Calculated properties

Task: estimate the GGA-PBEsol result for NbTaS₅ (P2/m, #10).
Answer: mean distance between the S site and its first-shell neighbors 2.316 Å

Task: estimate the rev-vdW-DF2 result for Ge3SnC4 (P3m1) (remark: doubtful: so small a gap may close between the k-points).
Answer: calculated band gap E_g 0.07 eV

Q: What does GW (G0W0@LDA) give for NaKH₂S₂ (Pm, #6) (biaxial ε_∥ = -1.5%, (001) plane)?
A: The calculated band gap E_g is 4.95 eV.

Task: estimate the DFT-LDA result for AlCl₃ (R3̄, #148).
Answer: atomic volume 20.7 Å3/atom
When AlCl3 (C2/m) is measured, the volume is 22.09 Å³/atom (diffraction).

Task: estimate the PET-MAD-S 1.6 (machine-learned potential) result for Cd₃Mg₅Se₈ (P222, #16).
Answer: atomic volume 27.2 Å3/atom

Task: estimate the MACE-MPA-0 (machine-learned potential) result for Ti6GaAlC2 (P4/mmm).
Answer: isotropic shear modulus μ (Hill approximation) 88.64 GPa, polycrystalline Young's modulus (Hill) 224.3 GPa, C11 285.7 GPa, C12 96.25 GPa, C13 96.21 GPa and C33 283.6 GPa

Q: What does TPSS give for a sheet of BiSbTe3 (+1.5% uniaxial strain in its plane, at right angles to a shortest lattice vector, other dimensions held)?
A: The ionisation energy is 5.20 eV.

Q: What does GGA-PBEsol give for Y₂AsPSe₈ (I4̄m2, #119)?
A: The atomic volume is 27.7 Å3/atom.